First-principles data

Measurements on PbTe (Fm-3m) find a shear modulus of 22.6 GPa, a Young's modulus of 56 GPa (cubic, polycrystal, 293 K, isotropic average from single-crystal data), a C11 of 107.2 GPa (single crystal, 298 K, adiabatic), a C12 of 7 GPa (single crystal, 300 K), a C44 of 13.43 GPa (rock salt, 300 K) and a Poisson's ratio of 0.26.
Q: What does MACE-MPA-0 (machine-learned potential) give for rock salt lead telluride?
A: The arithmetic mean of the Voigt and Reuss shear moduli is 20.38 GPa, the VRH Young's modulus is 51.97 GPa, the elastic stiffness constant C$_{11}$ is 91.38 GPa, the elastic stiffness constant C$_{12}$ is 12.10 GPa, the elastic stiffness constant C$_{44}$ is 12.61 GPa and the ν (Hill average) is 0.275.

Q: What does r2SCAN+rVV10 give for a substitutional gallium impurity at the tin site (next to 7 La and 2 Sn) in La$_3$Sn$_4$ (P2$_1$/m, #11) (substituted fraction x = 1/16)?
A: The density of states within about 0.4 eV of the Fermi energy is 0.491 states/eV per atom.

Q: What does hybrid DFT (HSE06) give for a neutral Sc vacancy in ScInN2 (C2/m) (32-atom cell) (remark: doubtful: the moment doesn't fit the electron count, so bands are partly filled on this k-mesh)?
A: The calculated widest band gap in the vicinity of the Fermi level is 2.278 eV, the calculated energy gap between occupied and unoccupied states is 0.000 eV, the total spin moment per cell is 1.253 μ_B and the maximum local spin moment is 0.359 μ_B.

As measured, bulk Bi2Se3 (phase not stated) has a band gap of 0.3 eV (approximate value).
Task: estimate the DFT-LDA result for the (100) facet of bismuth selenide (Bi$_2$Se$_3$) (Pnma, #62) (5.8 Å thick film).
Answer: calculated energy gap 0.87 eV

Q: What does PBE+D3(BJ) give for a 2D sheet of platinum disulfide (PtS$_2$) (P-3m1, #164) (N = 4 layers)?
A: The electron affinity (EA) is 4.86 eV.

As measured, SiO2 (amorphous) has an ionisation energy of 9.4 eV.
Q: What does PW91 give for the (001) surface of α-cristobalite SiO2 (P41212) (8.8 Å film)?
A: The ionization energy is 8.14 eV.

Task: estimate the DFT (r2SCAN) result for the (100) facet of calcium diazenide (CaN$_2$) (I4/mmm, #139) (5.3 Å thick film).
Answer: surface energy σ 0.72 J/m2

Task: estimate the PBE+D3(BJ) result for a 2D sheet of antimony telluride (Sb$_2$Te$_3$) (Pnma, #62) (N = 2 layers).
Answer: ionization energy 4.59 eV

Task: estimate the hybrid DFT (HSE06) result for ordered MgS$_{0.6}$Se$_{0.4}$(11-20) (R3m, #160) (4.1 Å thick film).
Answer: calculated E$_g$ (direct) 3.923 eV

Q: What does DFT (PBEsol) give for TaVNbWO$_8$(010) (Imm2, #44) (10.2 Å thick film)?
A: The ⟨d$_{NN}$⟩ is 1.918 Å, the vertical distance between the film's topmost and bottommost nuclei is 9.519 Å and the closest atom–atom distance is 1.795 Å.

Q: What does DFT (PBEsol) give for FeNiC$_2$O$_6$ (R-3, #148)?
A: The calculated energy gap is 0.00 eV.

Q: What does HSEsol give for TiSiC$_2$(11-20) (P3m1, #156) (4.9 Å thick film)?
A: The ionization energy is 4.68 eV.

Task: estimate the DFT (PBE) result for ordered AlAs$_{0.2}$Sb$_{0.8}$(11-20) (R3m, #160) (4.3 Å thick film).
Answer: ionization energy 5.28 eV

Q: What does DFT (PBEsol) give for W2MoS6O3 (Cmmm)?
A: The enthalpy of formation is -0.75 eV atom⁻¹.

Q: What does PBE+D3(BJ) give for aluminum chloride (R-3c)?
A: The calculated widest band gap in the vicinity of the Fermi level is 3.075 eV and the calculated energy gap between occupied and unoccupied states is 3.075 eV.

Task: estimate the PBE+rVV10L result for a 2D sheet of GeBi$_2$Te$_4$ (R-3m, #166) (N = 2 layers).
Answer: ionization energy 4.88 eV